First-principles data

According to PBEsol, Ga2GeSe [I-42d, tetragonal] has a bulk modulus K of 57 GPa. At the PBEsol level, K2NiF4-type SnBa2O4 (ε_[110] = +1%, uniaxial) shows an energy relative to the unstrained structure of 0.747 meV atom⁻¹ and a σ (uniaxial, tension positive) of 1.469 GPa. According to r²SCAN, Al3Co4Ge [P4/mmm, tetragonal] has a V/N of 11.5 Å3/atom. At the LDA level, CoNbTiSi2 [I-4m2, tetragonal] shows a net magnetic moment μ of 0.29 μB/atom. According to HSE06, Cu2CdSiSTe2Se [Cm] has a frequency of the highest optical mode at Γ in the computed cell of 455.0 cm⁻¹ and a formation energy referenced to the Cm phases of Cu2CdSiSTe3 and Cu2CdSiSSe3 of 16.72 meV atom⁻¹. According to PBEsol, KRhF6 [R-3] has an E_form of -1.86 eV atom⁻¹. At the PBEsol+D3(BJ) level, chalcopyrite AlAgSe2 [I-42d, tetragonal] (ε_[100] = +1%, uniaxial) shows a theoretical energy band gap of 1.10 eV. Measurements on unstrained AlAgSe2 (I-42d) find a band gap of 2.55 eV. At the PBEsol level, CoKTe2 [R3m, rhombohedral] shows a lowest optical phonon frequency at Γ (imaginary shown as negative) of 86.24 cm⁻¹. According to PBEsol, MgCdSe2 [P-4m2] (-2.4% biaxial strain in the (001) plane) has a V/N of 26.8 Å3/atom. At the HSE06 level, WNiS4 [P2/c, monoclinic] shows a lowest optical phonon frequency at Γ (imaginary shown as negative) of -86.64 cm⁻¹. At the PET-OMat-S (machine-learned potential) level, CoNi7 [Fm-3m] shows a bulk modulus K of 195 GPa. According to HSE06, ordered K0.5Rb1.5PdH2 [Amm2, orthorhombic] (under uniaxial strain of -2.4% in the [010] direction, other dimensions fixed) (remark: without LO-TO splitting) has a highest Γ-point phonon frequency of 1646 cm⁻¹. According to r²SCAN+rVV10, NbAlO4 [Cmmm, orthorhombic] (ε_biax = +1% in the (100) plane) has a theoretical smallest direct gap of 2.034 eV. At the HISS level, Ir3Co2Ti3 [P-62m, hexagonal] (ε_[0001] = -3.6%, uniaxial) shows a theoretical energy band gap of 0.00 eV. According to PET-OMAD-S (machine-learned potential), Sb3AlAs4 [P3m1] has an E_form of 0.07 eV atom⁻¹. According to r²SCAN, CaTi2O4 [Cmcm] has an E_form of -3.24 eV atom⁻¹.